Simulation summary

DFT (r2SCAN) predicts that the (110) surface of L10 FeNi (P4/mmm) (8.7 Å film) has a theoretical band gap of 0.0 eV. RPBE predicts that AgAsO3 (#167) (remark: doubtful: the gap is so narrow that the bands may be crossed or inverted) has a theoretical band gap of 0.1 eV. DFT (PBEsol) gives Mg_Ag in Ag2KPS4 (#121) (Mg doping level: 12.5%) a lattice constant a of 6.532 Å, a lattice constant c of 8.172 Å, a mean distance from the doped site to its 4 nearest neighbours of 2.481 Å and a change in volume per atom of -0.416 %. DFT (PBEsol) predicts that the (010) surface of NiCu2 (Immm) (3.5 Å film) has a surface energy of 2.1 J/m². DFT (PBE) predicts that BeGeAs2(11-20) surface (#160) (3.9 Å thick layer) has an electron affinity of 4.4 eV. RPBE gives the (11-20) surface of alpha-GeTe (R3m) (8.3 Å film) an electron affinity of 3.7 eV. In the lab, GeTe (R3m) shows an electron affinity of 4.2 eV (2e+20 carriers per cm³, from Al-Al2O3-GeTe junction, tunnelling). rev-vdW-DF2 predicts that neutral v_S in PtSSe (#12) (simulation box of 36 atoms) has a density of states within about 0.4 eV of the Fermi level of 0.246 states/eV per atom. DFT (PBEsol) predicts that Zn_In in Al2Ga3InN6 (#115) (site fraction 1/4) has a lattice constant a of 3.184 Å, a lattice constant c of 13.66 Å, a mean distance from the doped site to its 4 nearest neighbours of 2.023 Å and a change in volume per atom of -1.150 %. DFT (r2SCAN) predicts that As substituting for Si (site 5 of 9) in GeSi9 (R3m) (1 in 36) has a lattice constant a of 3.869 Å, a lattice constant c of 47.13 Å, a mean distance from the doped site to its 4 nearest neighbours of 2.435 Å and a change in volume per atom of 0.068 %. DFT (PBEsol) gives ordered Mg0.5Zn0.5O(010) surface (#59) (4.2 Å thick layer) a theoretical band gap of 2.2 eV. Experiment gives Mg0.5Zn0.5O (alloy, P63mc) a band gap of 4.5 eV (film). PBE+D3(BJ) predicts that a 2D sheet of ordered Sb2S1.5Se1.5 (#31) (2L) has a mean electron mass of 0.24 electron masses. DFT (PBEsol) predicts that WTaN2(11-20) surface (#156) (6.1 Å thick layer) has a surface energy of 1.5 J/m². rev-vdW-DF2 gives ε-Hf3N2(11-20) surface (6.4 Å thick layer) a work function of 3.4 eV. SevenNet-0 (machine-learned potential) predicts that Ru3Re(0001) surface (#194) (4.3 Å thick layer) has a surface energy of 2.2 J/m². DFT (PBEsol) predicts that Sc3Y2N5 (#71) has a volume of 12 Å³ per atom. DFT (r2SCAN) gives Ga substituting for Sn in LiNbO3-type ZnSnO3 (R3c) (1 in 8) a lattice constant a of 5.250 Å, a lattice constant c of 14.01 Å, a mean distance from the doped site to its 6 nearest neighbours of 2.024 Å and a change in volume per atom of -1.391 %.